hybrid DFT (HSE06) run on Al2AsSb (No. 160), (11-20) facet, t_film = 6.3 Å finished: computed band gap = 0.67 eV
DFT (PBEsol) run on barium zincate (No. 152), (10-10) facet, t_film = 17.0 Å finished: computed band gap = 1.97 eV
DFT-LDA run on tungsten disulphide (No. 194) finished: computed band gap = 0.80 eV [experiment: band gap = 1.4 eV (layered van der Waals crystal, 300 K, ionic liquid-gated ambipolar transistor transfer curves)]
hybrid DFT (HSE06) run on antimony tritelluride (No. 166), two-dimensional structure, 2 layers thick finished: computed band gap = 0.64 eV [experiment: bulk Sb2Te3 (rhombohedral, R-3m): band gap = 0.3 eV]